DFT results

At the r2SCAN+D3(BJ) level, TaVMoS₆ [P3m1] (remark: doubtful) shows a lowest optical phonon frequency at Γ (imaginary shown as negative) of 23.23 1/cm.
At the DFT-r2SCAN level, AlB₂N₃ [Cmc2₁] (+1% biaxial strain in the (001) plane) shows a d_max from B to its first coordination shell of 1.656 Å and an out-of-plane strain ε_⊥ for the (001) orientation of -0.559 %.
At the MACE-MPA-0 (machine-learned potential) level, VRhSb [F4̄3m] (at 5 GPa) shows a volume of 18.1 A^3/atom.
According to rigid-ion Morse (force field), rutile germanium dioxide (-2% uniaxial strain along [001]) has a volume of 9.3 A^3/atom. As measured, unstrained GeO2 (P42/mnm) has a volume of 9.23 Å³/atom (diffraction).
At the SCAN0 level, alpha-LiMgP shows a calculated electronic band gap of 3.08 eV. Measurements on it find a band gap of 2.3 eV (cubic MgAgAs type (C1b, half-Heusler), powder, 300 K, UV-Vis diffuse reflectance).
According to r2SCAN+D3(BJ), ordered AlP₀.₆Sb₀.₄ [R3m] (-4.5% biaxial strain in the (10-10) plane) has a strain energy per atom of 47.32 meV/atom and an average in-plane normal stress (+ tensile, − compressive) of -7.239 GPa.
At the SevenNet-l3i5 (machine-learned potential) level, Ti₂CuAg₃ [P6̄m2] (+1.5% biaxial strain in the (11-20) plane) shows a strain energy per atom of 3.109 meV/atom and an average in-plane normal stress (+ tensile, − compressive) of 1.942 GPa.
According to DFT-PBEsol, Ba3PdAs4 [Immm] has a calculated electronic band gap of 0.00 eV.
According to PBEsol+DMFT, Mn₂CoSn [F4̄3m] (-1% biaxial strain in the (111) plane) has a calculated electronic band gap of 0.00 eV.
According to HSEsol, Ag2GeTe2O [Cmc21] has a calculated electronic band gap of 0.53 eV.
According to DFT-PBEsol, YCu [P6₃/mmc] has a density of states within about 0.2 eV of the Fermi energy of 1.200 states/eV per atom and an average Fermi velocity of 2.336 10⁵ m/s.
According to DFT-HSE06, CaCdVO₄ [Cm] has a m_e* of 2.23 m_e.
According to DFT-PBEsol, BaZnAl₃ [I4̄m2] has a volume of 22.4 A^3/atom.
At the DFT-HSE06 level, ZrAu₅P [P4/mmm] shows an E_form of -0.04 eV/atom.
At the DFT-r2SCAN level, AuInSe₂ [R3m] (on the lattice of TlInSe2) (remark: doubtful) shows an average nearest-neighbour interatomic distance of 2.620 Å and an average of the 6 shortest interatomic distances from the Au site of 3.202 Å.
According to WC, ordered Sr₀.₈Ba₀.₂S [I4/mmm] (remark: doubtful: it includes the strain energy of another functional's geometry) has an E_form of -2.19 eV/atom.